First-principles data

## GaAl2BP4 [R3m, rhombohedral], -1.2% biaxial strain in the (0001) plane
PET-OMat-S (machine-learned potential) results
cell volume per atom: 18 A^3/atom

## ordered In0.75Al0.25As [I-42m, tetragonal]
r2SCAN meta-GGA results
cell volume per atom: 27 A^3/atom

## SrRhSi6 [P4/mmm, tetragonal], on the lattice of SrRhAl6
MS-PBEl results
remark: doubtful: a control may not isolate what it is meant to, or may not be quite as described
N(E) within ~0.2 eV of EF: 0.296 states/eV per atom

## CuInSnS4 [I-4, tetragonal]
r2SCAN meta-GGA results
remark: doubtful
average electronic part of the relative permittivity: 7.107
mean κ_lat (T = 300 K): 6.747 W m-1 K-1
κph(300 K) perpendicular to the c axis: 5.775 W m-1 K-1
κL,c(300 K): 8.691 W m-1 K-1
isotopically pure lattice thermal conductivity κ_pure at 300 K, averaged over x, y and z: 6.845 W m-1 K-1
n_avg (long-wavelength limit, mean over directions): 2.666

## ordered Hg0.75Zn0.25Se [R3m, rhombohedral]
r2SCAN meta-GGA results
cell volume per atom: 28 A^3/atom

## TiV3C4 [Pmm2, orthorhombic]
HSE06 hybrid DFT results
N(E) within ~0.4 eV of EF: 0.345 states/eV per atom
maximum zone-centre vibrational frequency of the computational cell: 735.8 1/cm

## MgIrZn2 [P4/mmm, tetragonal]
DFT (PBEsol) results
c13: 113.7 GPa
c33: 181.3 GPa
c44: 80.26 GPa
Drude plasma energy ħω_p averaged over directions: 6.856 eV
ab-plane unscreened plasma frequency: 6.877 eV
unscreened plasma frequency along c: 6.814 eV

## Sr6Sb2AsBr3 [C2/m, monoclinic]
DFT (PBEsol) results
remark: doubtful
εs: 15

## PtRh2 [P-3m1]
r2SCAN meta-GGA results
phonon-limited in-plane resistivity ρab at 300 K: 7.162 micro-ohm cm
c-axis electron-phonon resistivity at 300 K: 9.016 micro-ohm cm
dimensionless electron–phonon coupling λel-ph: 0.470
300 K electron mean free path: 5.584 nm

## MgCl2 [P63mc]
PET-OMAD-S+D3(BJ) (machine-learned potential) results
cell volume per atom: 21 A^3/atom
expt.: MgCl2 (P-3m1): volume = 22.68 Å³/atom (diffraction)

## MgYScIn [F-43m, cubic]
PET-OMAD-S (machine-learned potential) results
E_form: -0.3 eV per atom

## LiPdP [F-43m, cubic]
DFT (PBEsol) results
N(E) within ~0.2 eV of EF: 0.512 states/eV per atom
average electron speed at the Fermi level: 7.290 10⁵ m/s
Hill shear modulus: 31.92 GPa
Young's modulus (Voigt–Reuss–Hill average): 86.87 GPa
c11: 145.8 GPa
c12: 83.26 GPa

## titanite-type CaGe2O5 [C2/c, monoclinic], -2% uniaxial strain along [010]
PET-OMat-S (machine-learned potential) results
strain energy Es: 3.461 meV per atom
uniaxial stress (+ tensile, − compressive): -4.634 GPa

## LaTlO3 [P6_3/mmc, hexagonal]
GAM results
calculated band-gap energy: 1.4 eV

## MoAs [P-6m2, hexagonal]
r2SCAN meta-GGA results
cell volume per atom: 16 A^3/atom

## Ti2Ag5Au [Cmmm, orthorhombic]
EAM (force field) results
Hill shear modulus: 30.95 GPa
Young's modulus (Voigt–Reuss–Hill average): 85.32 GPa
maximum zone-centre vibrational frequency of the computational cell: 224.3 1/cm
νH: 0.378
polycrystalline P-wave velocity: 3.979 km/s
speed of sound (shear waves, polycrystal): 1.760 km/s